How well do first-principles methods describe Po (R-3m)?

### Lattice constant c
| source | value | notes |
|---|---|---|
| PBEsol | 5.445 Å | calculated |
| lab | 4.93 Å | R-3m, above 348 K, hexagonal axes |
| lab | 4.927 Å | β (A10) |

### Volume
| source | value | notes |
|---|---|---|
| SG4 | 35.12 Å³/atom | calculated |
| PET-MAD-S 1.6 (machine-learned potential) | 36.78 Å³/atom | calculated |
| r²SCAN+rVV10 | 36.44 Å³/atom | calculated |
| PBEsol | 35.69 Å³/atom | calculated |
| HSE03 | 36.43 Å³/atom | calculated |
| HSE06 | 36.26 Å³/atom | calculated |
| lab | 36.61 Å³/atom | diffraction |

### Lattice constant a
| source | value | notes |
|---|---|---|
| PBEsol | 4.763 Å | calculated |
| lab | 5.093 Å | β (A10) |

### Density
| source | value | notes |
|---|---|---|
| PBEsol | 9.723 g/cm³ | calculated |
| r²SCAN+rVV10 | 9.52 g/cm³ | calculated |
| lab | 9.5 g/cm³ | β |
| lab | 9.352 g/cm³ | β, rhombohedral, 298 K |
| lab | 9.4 g/cm³ | β, hexagonal, 293 K |

### Band gap
| source | value | notes |
|---|---|---|
| N12-SX | 0.00 eV | calculated |
| HSE12 | 0.00 eV | calculated |
| SG4 | 0.00 eV | calculated |
| HSE06 | 0.00 eV | calculated |
| TASK | 0.00 eV | calculated |
| r²SCAN+rVV10 | 0.00 eV | calculated |
| HSE03 | 0.00 eV | calculated |
| PBEsol | 0.00 eV | calculated |
| LDA | 0.00 eV | calculated |
| PBEsol+SOC | 0.00 eV | calculated |
| lab | 0 eV | β, simple rhombohedral, metallic, no gap |